Computed values

With LDA, we obtain for ordered MgS<sub>0.25</sub>Te<sub>0.75</sub> (Cm) an average volume per atom of 30.0 Å3/atom.
Calculations on ordered Cd<sub>0.5</sub>Hg<sub>0.5</sub>S (R3m) (at the lattice parameters of CdHgSe<sub>2</sub>) with r2SCANh yield a computed bandgap of 0.80 eV.
With HSE06, we obtain for ordered Hf<sub>0.5</sub>Ti<sub>0.5</sub>Ta<sub>2</sub> (F-43m) a formation enthalpy of 0.24 eV per atom.
Calculations on Cu<sub>2</sub>SiS<sub>3</sub> (Cmc2<sub>1</sub>) with WC yield a computed lowest direct bandgap of 1.444 eV. In experiments on Cu2SiS3 (Cc), the band gap is 2.56 eV (powder).
With r2SCAN, we obtain for Ba2Cu2STeSe (Cm) (+1% biaxial strain in the (001) plane) (remark: without LO-TO splitting) a highest optical phonon frequency at Γ of 252 cm⁻¹.
Calculations on Ta3C2As (P63/mmc) with HSE06 yield an average volume per atom of 12.9 Å3/atom.
With LDA, we obtain for CsCdP (P63/mmc) a formation enthalpy of -0.37 eV per atom.
Calculations on Ge2STe (Cm) (+0.5% biaxial strain in the (001) plane) with r2SCAN (remark: doubtful: it relaxed to a cell whose proportions differ from the given one's by over 8%) yield a total energy per atom referenced to zero strain of 0.193 meV per atom and an average in-plane stress (tensile positive) of 0.246 GPa.
Calculations on Cu<sub>2</sub>Si (Fm-3m) with revTPSS yield an average DOS within approximately ±0.2 eV of the Fermi level of 0.360 states/eV per atom and a Fermi velocity averaged over the Fermi surface of 10.80 10⁵ m/s.
With revTPSS, we obtain for CaAg<sub>2</sub>Se<sub>2</sub> (P-3m1) a formation enthalpy of -0.83 eV per atom.
With HSE06, we obtain for In3GaP3As (Pmm2) (on the lattice of In3GaP3Sb) a computed lowest direct bandgap of 0.841 eV.
With r2SCAN, we obtain for Ca2RuNiGe2 (P-4m2) an average volume per atom of 19.6 Å3/atom.